At the PBEsol level, RhSn2 [No. 64] (-2% [100] uniaxial strain) shows a computed band gap of 0.00 eV. Experiment gives unstrained RhSn2 (C16, I4/mcm) a band gap of 0 eV (a metal, no gap). At the HSE06+D3(BJ) level, Sc2Bi2Sb2Te9 [No. 8] shows a computed band gap of 0.99 eV. At the PET-OMat-S (machine-learned potential) level, Fe3Pd [No. 71] shows a shear modulus (Hill average) of 52.10 GPa, a Young's modulus (Hill average) of 141.0 GPa, a Poisson's ratio (Hill average) of 0.353, a longitudinal speed of sound in a polycrystal of 5.106 km/s, a transverse speed of sound in a polycrystal of 2.431 km/s and an elastic Debye temperature of 347.1 K. According to WC, SrMg2Te3 [No. 164] has a hole mass (harmonic mean over directions) of 0.285 m_e. According to BEEF-vdW, CrCl3 (chromium(III) chloride) [No. 221] (remark: not the ground state) has a volume of 26.9 Å³ per atom. When CrCl3 (P3212) is measured, the volume is 22.60 Å³/atom (diffraction). According to PBEsol, Ni2Cu4Al [No. 160] (-2.4% (0001) biaxial strain) has a lattice constant a of 2.499 Å, a lattice constant c of 43.01 Å, a density of 8.535 g/cm³, a mean distance to the nearest neighbour of 2.474 Å, a shortest distance from Al to its first shell of neighbours of 2.434 Å and a longest distance from Al to its first shell of neighbours of 2.571 Å. At the SevenNet-0+D3(BJ) (machine-learned potential) level, CdZn3O4 [No. 8] (remark: without LO-TO splitting) shows a top optical phonon of 525 cm⁻¹. According to SOGGA11, LiCa2AgP2 [No. 187] has an elastic constant C13 of 22.99 GPa, an elastic constant C33 of 68.36 GPa, an elastic constant C44 of 32.22 GPa, a Poisson's ratio (Hill average) of 0.229, a longitudinal speed of sound in a polycrystal of 5.373 km/s and a transverse speed of sound in a polycrystal of 3.184 km/s. According to BEEF-vdW, NbVN [No. 129] (remark: without LO-TO splitting) has a top optical phonon of 538 cm⁻¹. According to LDA, Cs2AgSiBr5Cl [I4mm] has a volume of 28.4 Å³ per atom. At the mTASK level, Re3S3Se2Te [No. 8] shows a density of states within about 0.2 eV of the Fermi level of 0.287 states/eV per atom. According to r²SCAN, In2Al4As5Sb [No. 156] (-0.5% (0001) biaxial strain) has a hole mass (harmonic mean over directions) of 0.267 m_e, an energy relative to the unstrained cell of 0.603 meV/atom and a mean in-plane stress, positive in tension of -0.741 GPa.